With r2SCAN+rVV10, we obtain for K3NaFeCl6 in R-3c (remark: doubtful: the cell's symmetry or starting geometry may have kept it from a lower structure) a calculated widest gap near the Fermi level of 1.562 eV and a calculated gap between filled and empty levels of 0.831 eV.
With PBEsol, we obtain for HgTl2F2 in I4/mmm, No. 139 a calculated widest gap near the Fermi level of 0.600 eV and a calculated gap between filled and empty levels of 0.600 eV.
Calculations on the Se_F defect in KBrF4 in I4/mcm, No. 140 (1/16 substitution) with SCAN+rVV10 (remark: doubtful) yield a calculated widest gap near the Fermi level of 1.974 eV.
With HSE06, we obtain for Co substituting for Al in AgAlO2 in P63/mmc (1 in 8) a calculated widest gap near the Fermi level of 2.792 eV and a calculated gap between filled and empty levels of 2.792 eV. In the lab, undoped AgAlO2 (orthorhombic β, Pna21) shows a band gap of 2.95 eV.
Calculations on PtPdS4 in P21/c, No. 14 with revPBE0 yield a calculated widest gap near the Fermi level of 2.025 eV and a calculated gap between filled and empty levels of 2.025 eV.
With HSE06, we obtain for CoC4N6 in Pnnm a calculated widest gap near the Fermi level of 3.991 eV, a calculated gap between filled and empty levels of 3.991 eV and a largest spin moment on one atom of 0.913 μB. Measurements on it find an ordered moment of 2.67 μB (for Co, neutron powder diffraction).
Calculations on Li2BF5 in Fddd with HSE06 yield a calculated widest gap near the Fermi level of 10.09 eV and a calculated gap between filled and empty levels of 10.09 eV.
With HSE06, we obtain for the Pb_In defect in InO in I4/mmm, No. 139 (25% Pb substitution) a calculated widest gap near the Fermi level of 0.402 eV and a calculated gap between filled and empty levels of 0.000 eV.
With HSE06, we obtain for the Mn_Zn defect (site 3 of 4) in MgZn2O3 in Amm2, No. 38 (1/8 substitution) (remark: doubtful) a calculated widest gap near the Fermi level of 1.552 eV. Measurements on MgZn2O3 (alloy, P63mc) find a band gap of 3.99 eV (film, optical transmission).
Calculations on the Zn_In defect in InAlP2 in I-42d, No. 122 (1/8 substitution) with r²SCAN yield a calculated widest gap near the Fermi level of 2.020 eV and a calculated gap between filled and empty levels of 0.000 eV. Experimentally, Al0.5In0.5P (alloy, F-43m) has a smallest direct gap of 2.61 eV (film, 6e+17 carriers per cm³, p-type cladding layer in laser structure, photoreflectance).
With HSE06, we obtain for the Si_P defect (next to 3 Al and 1 In) in InAl5P6 in C222, No. 21 (1/12 substitution) a calculated widest gap near the Fermi level of 1.421 eV and a calculated gap between filled and empty levels of 0.000 eV.
With MS1, we obtain for the neutral In_Ga defect in In4Ga2P3As3 in P-4m2, No. 115 (24-atom host supercell) a calculated widest gap near the Fermi level of 0.652 eV and a calculated gap between filled and empty levels of 0.652 eV.
With TASK, we obtain for the neutral Al_As defect (next to 2 Al and 2 In) in In4AlP2As3 in P1, No. 1 (30-atom host supercell) (remark: doubtful) a calculated widest gap near the Fermi level of 0.887 eV.
With HSE06, we obtain for a freestanding sheet of HfPt3Se8 a calculated widest gap near the Fermi level of 1.280 eV and a calculated gap between filled and empty levels of 1.280 eV.
Calculations on a neutral Ga vacancy (site 2 of 2) in LiAgGa2S4 in I-4 (32-atom cell) with r²SCAN yield a calculated widest gap near the Fermi level of 2.033 eV and a calculated gap between filled and empty levels of 0.025 eV.
With HSE06+D3, we obtain for P2S5 in C2/c, No. 15 a calculated widest gap near the Fermi level of 2.769 eV and a calculated gap between filled and empty levels of 2.769 eV.
Calculations on the Tl_Cd defect in CdZn2Te3 in Cc, No. 9 (1/6 substitution) with HSE06 yield a calculated widest gap near the Fermi level of 0.803 eV and a calculated gap between filled and empty levels of 0.000 eV.
Calculations on the neutral V_Cu defect in LuScCu2O2Se2 in P4mm, No. 99 (32-atom host supercell) with HSE06 (remark: doubtful: the run may have ended in a false, metastable or unconverged electronic or spin state) yield a calculated widest gap near the Fermi level of 2.188 eV and a calculated gap between filled and empty levels of 0.000 eV.
With HSE06, we obtain for ZnTiF6 in R-3 a calculated widest gap near the Fermi level of 6.846 eV and a calculated gap between filled and empty levels of 6.846 eV.
With SCAN0, we obtain for a neutral V-on-Mg antisite (site 2 of 3) in CaMg6VO8 in P4/mmm (32-atom cell) a calculated widest gap near the Fermi level of 3.673 eV, a calculated gap between filled and empty levels of 3.673 eV, a net spin moment of the cell of 9 μB and a largest spin moment on one atom of 2.660 μB.
With DD-r2SCANH, we obtain for the neutral V_Bi defect in SrCuBiS3 in Cmcm, No. 63 (36-atom host supercell) a calculated widest gap near the Fermi level of 1.546 eV, a calculated gap between filled and empty levels of 0.557 eV, a net spin moment of the cell of 3 μB and a largest spin moment on one atom of 0.332 μB.
With HSE06, we obtain for a neutral H interstitial in AlNbO4 in C2/c (24-atom cell) a calculated widest gap near the Fermi level of 2.890 eV, a calculated gap between filled and empty levels of 1.222 eV and a net spin moment of the cell of 1 μB.
With r²SCAN, we obtain for La2YAlO6 in R-3 a calculated widest gap near the Fermi level of 4.845 eV and a calculated gap between filled and empty levels of 4.845 eV.
With HISS, we obtain for InSb in P3m1, No. 156 a calculated widest gap near the Fermi level of 0.840 eV and a calculated gap between filled and empty levels of 0.840 eV. Measurements on InSb (zincblende, F-43m) find a band gap of 0.17 eV (300 K).
With HSE06, we obtain for KHSe3 in P-1, No. 2 a calculated widest gap near the Fermi level of 1.560 eV and a calculated gap between filled and empty levels of 1.560 eV.
With M06-SX, we obtain for the Sb_Ag defect in chalcopyrite AgAlS2 in I-42d, No. 122 (1/10 substitution) a calculated widest gap near the Fermi level of 1.915 eV and a calculated gap between filled and empty levels of 1.915 eV. In experiments on undoped AgAlS2 (chalcopyrite, I-42d), the band gap is 3.13 eV.
Calculations on LaCN2F in Cmcm, No. 63 with DD-RSH-CAM yield a calculated widest gap near the Fermi level of 5.091 eV and a calculated gap between filled and empty levels of 5.091 eV.
Calculations on the Bi_Ca defect in CaZnO2 in Pnma, No. 62 (1/8 substitution) with EV93 yield a calculated widest gap near the Fermi level of 2.469 eV and a calculated gap between filled and empty levels of 0.000 eV.
Calculations on Au substituting for Mg in MgC2 in P42/mnm (1 in 16) with DD-RSH-CAM yield a calculated widest gap near the Fermi level of 2.770 eV, a calculated gap between filled and empty levels of 2.770 eV, a net spin moment of the cell of 1 μB and a largest spin moment on one atom of 0.488 μB.
With HSE06, we obtain for the P_Se defect in NaYSSe in R3m, No. 160 (1/7 substitution) a calculated widest gap near the Fermi level of 1.786 eV, a calculated gap between filled and empty levels of 0.560 eV, a net spin moment of the cell of 1 μB and a largest spin moment on one atom of 0.300 μB.
With r2SCAN0, we obtain for orthorhombic inverse perovskite Sr3SiO a calculated widest gap near the Fermi level of 1.501 eV and a calculated gap between filled and empty levels of 1.501 eV. Experiment gives it an optical gap of 0.84 eV (from a Tauc plot for a direct gap, at room temperature, by diffuse reflectance, on a pressed powder).
With HSE06, we obtain for Cu2GeS3 in Fdd2 a calculated widest gap near the Fermi level of 1.121 eV and a calculated gap between filled and empty levels of 1.121 eV. Experimentally, Cu2GeS3 (Cc) has a band gap of 1.59 eV (exciton photoluminescence).